| crystal | symmetry | system | functional | remark | result | experiment |
|---|---|---|---|---|---|---|
| Ag2 C1 O3 | P21/m, #11 | +4.5% biaxial strain in the (100) plane | vdW-DF-C09 | - | computed band-gap energy 0.37 eV | unstrained Ag2 C1 O3 (monoclinic, P21/m): band gap 2.5 eV |
| Bi2 O6 Pb1 Sn1 | R3, #146 | -1% biaxial strain in the (10-10) plane | MACE-MPA-0 (machine-learned potential) | - | mean atomic volume 16.4 Å^3/atom | - |
| Cd1 Na1 Sb1 | Pnma, #62 | - | BLYP | - | computed band-gap energy 0.00 eV | - |
| TiSi3C4 | P3m1 | +1.6% biaxial strain in the (0001) plane | PBEsol | - | elastic strain energy 8.275 meV atom⁻¹; average in-plane stress (tensile positive) 7.364 GPa | - |
| Ga1 In1 Se1 Te1 | P2/m, #10 | -1.6% uniaxial strain along [001] | r2SCAN | - | distance from selenium to the furthest atom in its first coordination sphere 3.138 Å; mean transverse normal strain 0.444 % | - |
| Pt1 Se4 V1 | P2/m, #10 | at 1 GPa | optB88-vdW | - | net magnetic moment μ 0.20 μ_B/atom | - |
| high cristobalite (SiO2) | - | -1.2% uniaxial strain along [111] | PBEsol | without LO-TO splitting | top zone-centre optical mode 1202 1/cm | unstrained SiO2 (rutile (stishovite), P42/mnm): highest zone-centre phonon 967 cm⁻¹ (Raman scattering) |
| ordered AlP0.5Sb0.5 | R3m, #160 | at 4 GPa | r2SCAN | - | mean atomic volume 23.5 Å^3/atom | - |
| Se8 V1 W1 Zr2 | - | free-standing 2D crystal | PBEsol | not the ground state | WF 5.09 eV | - |
| B1 N1 | F-43m, #216 | at 3 GPa | PBE | - | electron effective mass 0.39 m0 | - |
| Hf1 O6 Sr2 Zr1 | P4/mmm, #123 | - | HSE06@PBE | - | computed smallest direct gap 5.686 eV | - |
| RbNaH2O2 | Pm | - | MACE-MPA-0 (machine-learned potential) | - | Voigt–Reuss–Hill shear modulus 4.79 GPa; polycrystalline Young's modulus (Hill) 12.75 GPa; Poisson's ratio (Hill) 0.331; v_L (polycrystal) 2.901 km/s; v_t (polycrystal) 1.459 km/s; Debye characteristic temperature from elastic data 187.6 K | - |
| ordered Sn0.5Si0.5O2 | Cmmm, #65 | -1.5% biaxial strain in the (010) plane | PBEsol | - | mean atomic volume 9.7 Å^3/atom | - |
| Ca2 Ni1 O6 W1 | I4/m, #87 | on the lattice of Sr2NiWO6 | r2SCAN | - | net magnetic moment μ 0.20 μ_B/atom | - |
| Al3 As2 In1 P2 | Pmm2, #25 | +0.8% uniaxial strain along [100] | r2SCAN | - | electron effective mass 0.30 m0 | - |
| Ag1 As2 Ba1 Rh1 | I-4m2, #119 | +1.5% biaxial strain in the (001) plane | PBE | - | a-axis length 4.496 Å; lattice constant c 11.32 Å; ρ_calc 7.228 g/cm³; mean NN distance 2.784 Å; distance from arsenic to the closest atom in its first coordination shell 2.598 Å; distance from arsenic to the furthest atom in its first coordination sphere 2.598 Å | - |
| Al2 In1 La2 Sb1 | Imm2, #44 | - | r2SCAN | - | lowest optical phonon frequency at Γ (imaginary shown as negative) -42.93 1/cm | - |
| ordered Ga0.375Al0.625As | P3m1, #156 | P3m1 order with 12% unlike pairs | PW91 | doubtful: it includes the strain energy of another functional's geometry | ΔH_f -0.46 eV per atom | - |
| ordered Ga0.2Al0.8P | Imm2, #44 | - | PET-MAD-S 1.6+D3(BJ) (machine-learned potential) | - | lowest optical phonon frequency at Γ (imaginary shown as negative) 93.46 1/cm | - |
| tetragonal WO3 | P4/ncc, #130 | at 8 GPa | r2SCAN | - | mean atomic volume 12.6 Å^3/atom | WO3 (P4/ncc) at ambient pressure: volume 13.74 Å³/atom (diffraction) |
| rutile-type CrO2 | - | - | PBEsol | not the ground state | DOS near E_F (about ±0.2 eV) 0.653 states/eV per atom; largest local spin magnetic moment μ_spin 1.739 μ_B | - |
| CaC2-type BaC2 | - | - | PBE | - | computed band-gap energy 1.61 eV | - |
| C1 N1 Zr2 | P-3m1, #164 | - | RPBE | - | DOS near E_F (about ±0.4 eV) 0.233 states/eV per atom | - |
| ordered Sn0.25Ge0.75 | P3m1, #156 | +1.5% biaxial strain in the (11-20) plane, other dimensions held | LDA | - | DOS near E_F (about ±0.2 eV) 0.098 states/eV per atom; elastic strain energy 4.887 meV atom⁻¹; average in-plane stress (tensile positive) 2.180 GPa | - |